Calculated properties

Crystal & Symmetry & Case & Theory & Remark & Result & experimental value \\
\hline
Be3Hg2ZnTe6 & P3m1 & - & PBEsol & - & electron band mass 0.08 m₀ & - \\
Ca2HgSi & Fm-3m, cubic & - & HSE06 & - & Voigt–Reuss–Hill shear modulus 32.65 GPa; modulus of elasticity (Hill average) 78.24 GPa; c11 92.84 GPa; c12 18.39 GPa; c44 29.91 GPa; isotropic Poisson ratio (VRH) 0.198 & - \\
Ga3MnRu4 & R-3m, rhombohedral & - & PBEsol+DMFT & not the ground state & largest persistent d-electron local moment in the paramagnet 2.997 Bohr magnetons; instantaneous d-shell moment (maximum over sites) 3.294 Bohr magnetons & - \\
MgO2Zn & P4/mmm, tetragonal & -1% uniaxial strain along [110] & r2SCANh & - & theoretical band gap 3.3 eV & MgO2Zn (alloy, P63mc): band gap 4.5 eV (film) \\
Bi2CaCs2Mg & P-4m2, tetragonal & - & PBEsol & - & Debye characteristic temperature from elastic data 132.6 K & - \\
Mg2PdSc2 & I4/mmm, tetragonal & - & PBEsol & - & heat of formation -0.4 eV/atom & - \\
F2NiO2 & P-1, triclinic & -2.4% uniaxial strain along [010] & rVV10 & - & ΔE vs. the undeformed cell 1.500 meV atom⁻¹; uniaxial tensile stress (negative in compression) -1.727 GPa & - \\
lithium zinc antimonide & F-43m, cubic & - & GW (G₀W₀@PBE) & - & theoretical band gap 1.3 eV & - \\
AuNi & Pm-3m & - & r2SCAN & - & heat of formation 0.1 eV/atom & - \\
CeIr & P63/mmc, hexagonal & - & r2SCAN & - & minimum optical phonon frequency ω_min at the Γ point (imaginary modes negative) 93.04 cm^-1 & - \\
CaBi2S4 & C2/m & - & SevenNet-0 (machine-learned potential) & - & heat of formation -0.9 eV/atom & - \\
LiSTeY & R-3m, rhombohedral & - & PBEsol & - & static dielectric constant 13 & - \\
As3Ba3N8O6P3 & P1, triclinic & - & SCAN & doubtful: it includes the strain energy of another functional's geometry & heat of formation -1.4 eV/atom & - \\
CaCu4P2 & R-3m & +1% biaxial strain in the (0001) plane & PBEsol & without LO-TO splitting & highest optical phonon frequency at Γ 295 cm^-1 & - \\
MoS2Se2V & P-6m2, hexagonal & - & r2SCAN+rVV10 & - & heat of formation -0.9 eV/atom & - \\
CdHgS4Zn2 & R3m, rhombohedral & -3% uniaxial strain along [11-20] & HSE06 & - & theoretical band gap 1.6 eV & - \\